Simulation summary

Q: What does PBE give for Cs2IBr (Fm-3m) (-1.6% biaxial strain in the (001) plane)?
A: The calculated band gap is 3.91 eV.

Q: What does PBEsol give for Hf1 S6 Zr2 (P$\bar{3}$m1, #164)?
A: The calculated band gap is 0.00 eV.

Task: estimate the r2SCAN+rVV10 result for TiMoTe4 (P-6m2) (on the lattice of WMoTe4).
Answer: calculated band gap 0.00 eV

Q: What does WC give for ordered Hf$_{0.5}$Zr$_{0.5}$O$_{2}$ (P$\bar{4}$m2, #115)?
A: The calculated band gap is 4.22 eV.

Q: What does LDA give for Se4 Sn1 Zr1 (P$\bar{4}$m2, #115) (at p = 4 GPa)?
A: The calculated band gap is 0.00 eV.

Task: estimate the RPBE result for Ni1 Pd1 Sn8 (C222, #21).
Answer: calculated band gap 0.00 eV

When YScO3 (phase not stated) is measured, the band gap is 5.8 eV (film, co-sputtered on Ge).
Task: estimate the BLYP result for orthorhombic perovskite yttrium scandate (+3% equibiaxial strain in (001)).
Answer: calculated band gap 4.32 eV

Task: estimate the PBEsol result for calcite-type magnesium carbonate.
Answer: calculated band gap 5.02 eV

Task: estimate the revPBE result for Ge1 O8 Zr3 (Immm, #71) (+2% strain along [010], no Poisson relaxation).
Answer: calculated band gap 2.00 eV

Q: What does LDA give for ordered SrTi$_{0.5}$Zr$_{0.5}$O$_{3}$ (P4/mmm, #123)?
A: The calculated band gap is 2.34 eV.

In the lab, FeSi (cubic B20, P213) at ambient pressure shows a band gap of 0.07 eV (single crystal, infrared reflectivity).
Q: What does PBE give for ε-FeSi (P213) (at 8 GPa)?
A: The calculated band gap is 0.15 eV.

Q: What does HSE06+D3(BJ) give for La1 Na1 O2 (R$\bar{3}$m, #166) (at p = 10 GPa)?
A: The calculated band gap is 3.45 eV.

Task: estimate the PBEsol result for ordered Tl$_{3}$Si$_{0.5}$Ge$_{0.5}$F$_{7}$ (Cmmm, #65) (at p = 4.5 GPa).
Answer: calculated band gap 3.30 eV

In experiments on PbS (Fm-3m), the band gap is 0.4 eV (298 K).
Q: What does GW (G0W0 from PBE) give for galena (lead sulphide)?
A: The calculated band gap is 0.70 eV.

Q: What does PBEsol give for C1 Hf2 Mo2 N1 (Cmmm, #65) (+1% equibiaxial strain in (010))?
A: The calculated band gap is 0.00 eV.

Measurements on WS2 (P63/mmc) find a band gap of 1.4 eV (layered van der Waals crystal, 300 K, ionic liquid-gated ambipolar transistor transfer curves).
Q: What does HSE06@PBE give for 2H-WS2 (P63/mmc)?
A: The calculated band gap is 1.47 eV.